PBE0 run on MoS4W, sheet finished: calculated direct gap E_g,dir = 2.941 eV
r²SCAN run on YTiAl2O6 (space group R3) finished: calculated bandgap = 0.80 eV
PBEsol run on AlHO2 (space group No. 205) finished: conduction-band effective mass = 0.36 m₀
r2SCAN+rVV10 run on GeSSe (space group P3m1) finished: bulk modulus K = 40 GPa
PBE run on NaLiSe (space group F-43m) finished: conduction-band effective mass = 0.26 m₀
PBEsol run on L10 FeNi (space group P4/mmm) finished: mean atomic volume = 10.7 Å³/atom; vs experiment: volume 11.49 Å³/atom (diffraction)
PET-OMAD-S (machine-learned potential) run on NbWO4 (space group Cmmm), -0.8% uniaxial strain along [010] finished: total energy per atom referenced to zero strain = 1.152 meV/atom, applied uniaxial stress (σ > 0 for tension) = -4.126 GPa
PBEsol run on CuGaSn (space group No. 107) finished: unit-cell edge length a = 3.047 angstrom, c-axis lattice parameter = 11.58 angstrom, ρ = 7.783 g cm⁻³, mean nearest-neighbor separation = 2.696 angstrom
PBEsol run on Pt3Se4Te2 (space group No. 164) (remark: doubtful: the k-mesh, or the interpolation on it, may be too coarse) finished: near-Fermi-level density of states (DOS, window half-width ≈ 0.2 eV) = 0.303 states/eV per atom
PBE run on Cs4BiNbBr12 (space group R-3m) finished: formation energy per atom = -1.41 eV atom⁻¹
PBE run on GeTiO4 (space group I41md) finished: formation energy per atom = -2.26 eV atom⁻¹
PBEsol run on Cd2HgSeTe2 (space group No. 44) finished: ρ = 6.497 g cm⁻³, mean nearest-neighbor separation = 2.738 angstrom, unit-cell edge length a = 4.520 angstrom, unit cell dimension b = 4.520 angstrom, c-axis lattice parameter = 19.00 angstrom, average nearest-neighbor distance at the 4-coordinate Cd site = 2.767 angstrom
PBEsol run on MoN2V (space group No. 187) finished: mean atomic volume = 9.1 Å³/atom
LDA run on potassium arsenide (space group No. 194) finished: second-order elastic constant C44 = 6.70 GPa, ν_VRH = 0.286, longitudinal sound velocity v_l (polycrystalline) = 3.618 km s⁻¹, polycrystalline transverse sound velocity = 1.979 km s⁻¹, Debye temperature Θ_D from the average sound velocity = 203.4 K
PBE run on I2OSr2 (space group No. 72), (100)-plane biaxial strain: +1% finished: total energy per atom referenced to zero strain = 0.695 meV/atom, mean in-plane stress σ_∥ (positive = tensile) = 0.334 GPa
LDA run on AsNbPTa (space group No. 44), (100)-plane biaxial strain: +1% finished: mean atomic volume = 16.3 Å³/atom
LDA run on NbSe8Zr3 (space group No. 25) finished: calculated bandgap = 0.00 eV
PET-OMat-S (machine-learned potential) run on BiO6Ru2Ti (space group No. 146) finished: second-order elastic constant C11 = 213.7 GPa, second-order elastic constant C12 = 173.3 GPa, second-order elastic constant C13 = 173.4 GPa, second-order elastic constant C33 = 226.0 GPa, second-order elastic constant C44 = 49.77 GPa
PBEsol run on Ge3Si5 (space group Amm2), +2% biaxial strain in the (100) plane (remark: without LO-TO splitting) finished: ω_max(Γ) = 466 cm^-1
PET-OMat-S (machine-learned potential) run on PtGeSeTe (space group P4/mmm) finished: second-order elastic constant C44 = 16.04 GPa, ν_VRH = 0.329, longitudinal sound velocity v_l (polycrystalline) = 3.736 km s⁻¹, polycrystalline transverse sound velocity = 1.886 km s⁻¹, Debye temperature Θ_D from the average sound velocity = 225.8 K
HSE06@PBE run on BaO6SrZr2 (space group No. 123), (001)-plane biaxial strain: -1.5% finished: calculated direct gap E_g,dir = 5.403 eV
PBEsol run on Ge3N8Si2Sn (space group No. 6), [001]–[010] shear strain: +4.5% finished: mean nearest-neighbor separation = 1.801 angstrom, shortest center-to-vertex distance in the Sn coordination polyhedron = 1.952 angstrom, distance from tin to the furthest atom in its first coordination sphere = 2.036 angstrom
PBEsol run on CdPbTe2 (space group No. 31) finished: calculated direct gap E_g,dir = 0.929 eV
r²SCAN run on Ca2SeTe (space group No. 187) finished: mean atomic volume = 29.7 Å³/atom
LDA+U run on CuAu-ordered copper indium sulfide finished: calculated bandgap = 0.32 eV; vs experiment: CuInS2 (I-42d): band gap 1.5 eV (optical absorption and thermoreflectance)
PBEsol run on Ag3AsLi3P (space group No. 156), ε = +1% along [0001], all other strain components zero finished: near-Fermi-level density of states (DOS, window half-width ≈ 0.2 eV) = 0.050 states/eV per atom, total energy per atom referenced to zero strain = 0.568 meV/atom, applied uniaxial stress (σ > 0 for tension) = 1.099 GPa
PBE run on In2GaN2Sb (space group P3m1) finished: ρ = 6.334 g cm⁻³, mean nearest-neighbor separation = 2.211 angstrom, unit-cell edge length a = 3.351 angstrom, c-axis lattice parameter = 12.11 angstrom, average nearest-neighbor distance at the 4-coordinate N site = 2.109 angstrom
LDA run on NSiTaZr (space group No. 160) finished: formation energy per atom = -1.00 eV atom⁻¹
PBEsol run on BiSbV6 (space group No. 187) finished: near-Fermi-level density of states (DOS, window half-width ≈ 0.2 eV) = 0.882 states/eV per atom
r²SCAN run on AlBe3 (space group No. 187) finished: near-Fermi-level density of states (DOS, window half-width ≈ 0.2 eV) = 0.304 states/eV per atom, mean Fermi velocity ⟨v_F⟩ = 8.550 10⁵ m/s
PBEsol run on Au2BrCl (space group No. 109) (remark: doubtful: it includes the strain energy of another functional's geometry) finished: formation energy per atom = -0.13 eV atom⁻¹
optB88-vdW run on MoNbPt6 (space group No. 187) finished: near-Fermi-level density of states (DOS, window half-width ≈ 0.2 eV) = 0.598 states/eV per atom